Computed values

[r²SCAN] Sr3Ga2Si2 (Immm): density = 4.04 g/cm³, energy relative to competing phases = -14 meV atom⁻¹, atomization energy per atom = 3.50 eV/atom, DOS(EF) = 0.27 per eV per atom
[r²SCAN] orthorhombic BiB3O6: cell volume per atom = 9 Å3/atom [measured: BiB3O6 (C2): volume 11.13 Å³/atom (diffraction)]
[r²SCAN+rVV10] TlLaSnTe3 (Imm2) (remark: without LO-TO splitting): highest-frequency Γ mode without LO–TO splitting = 134 cm-1
[r²SCAN+rVV10] Li6ZnO4 (P42/nmc): total magnetic moment per atom = 0.0 Bohr magnetons per atom
[r²SCAN with independent particles and HSE06's gap, at long wavelengths] SrHI (P4/nmm), gap: HSE06, wavelength: 532, thickness: 500: n(0) (IPA) = 1.96, independent-particle birefringence Δn in the long-wavelength limit = 0.018
[a calculation of effective masses (r²SCAN on HSE06's structure, without spin-orbit coupling)] Cu2HgSiS4 (Pmn21): absolute VBM offset between spin channels = 0.00 eV, larger of the average electron and hole effective masses in r2SCAN = 1.19 m₀
[r²SCAN+U] Na2ZnNi3O8 (C2/m), temperature: 300: largest eigenvalue of κ_lat (r2SCAN+U, phonon BTE, T = 300 K) = 8.01 W m⁻¹ K⁻¹, average lattice thermal conductivity of the isotopically pure crystal at 300 K (BTE, r2SCAN+U) = 6.05 W m⁻¹ K⁻¹, 4-phonon to total scattering rate ratio τ_4ph⁻¹/τ_tot⁻¹ for heat-carrying modes (phonon BTE, r2SCAN+U, 300 K) = 18 %, phonon mean free path at 50% cumulative lattice thermal conductivity at 300 K (BTE, r2SCAN+U) = 15.0 nm
[r²SCAN+rVV10] AcGaO (I41/amd): cell volume per atom = 23 Å3/atom
[r²SCAN] TaNb2GaB4 (P-6m2): cell volume per atom = 11 Å3/atom
[HSE06] BaHf(BO3)2 (R-3): calculated Eg = 6.6 eV
[r²SCAN] PtCu3Al8 (Pm-3m): formation enthalpy = -0.4 eV/atom
[HSE06] ordered CsSn0.5Ge0.5Br3 (P21/m): calculated Eg^dir = 4.04 eV [measured: CsSn0.5Ge0.5Br3 (alloy, Pm-3m): band gap 1.9 eV (diffuse reflectance)]
[r²SCAN] NbMoO5(OH) (Pc): electronic dielectric constant = 4.91, min ω_opt(Γ) = 73 cm-1, max. Gamma-point phonon frequency (incl. LO/TO splitting) = 3594 cm-1
[a hydrogen-like model (on r²SCAN's band mass)] MgBe2P2 (P-3m1), interstitial Li (remark: a hydrogen-like estimate): donor ionization energy = 0.02 eV, deepest defect level measured from the nearest band edge = 0.02 eV
[PBEsol] Ti4GaN2H (P3m1): density = 5.51 g/cm³, DOS(EF) = 0.41 per eV per atom
[r²SCAN] Mg3Al2Si6O18 (Cccm): total magnetic moment per atom = 0.0 Bohr magnetons per atom
[r²SCAN+D4] Ge2SeCl2 (P-3m1): cell volume per atom = 25 Å3/atom
[HSE06] Si(CN2)2 (Pn-3m): calculated Eg^dir = 5.56 eV
[LDA] Ti3Sb (Pm-3n): cell volume per atom = 17 Å3/atom [measured: volume 17.76 Å³/atom (diffraction)]
[r²SCAN] LaReSi (P4/nmm): cell volume per atom = 22 Å3/atom
[r²SCAN] RaPd2P2 (P4/mmm): bulk resistivity at room temperature = 20 μΩ·cm
[PBEsol+U+V] Li2AgFeF6 (R3), element: Fe: mean Hubbard parameter U from linear-response calculations = 5.12 eV, linear-response inter-site V averaged over the ligands = 1.08 eV, d-state share of the valence band edge calculated with PBEsol+U+V = 82 %
[r²SCAN] ilmenite CdTiO3 (R-3): formation enthalpy = -2.5 eV/atom [measured: formation enthalpy -1186.6 kJ/mol (hexagonal, 298 K)]
[HSE06] double perovskite Ba2CaMoO6: calculated Eg^dir = 3.59 eV, density = 5.73 g/cm³, energy relative to competing phases = -37 meV atom⁻¹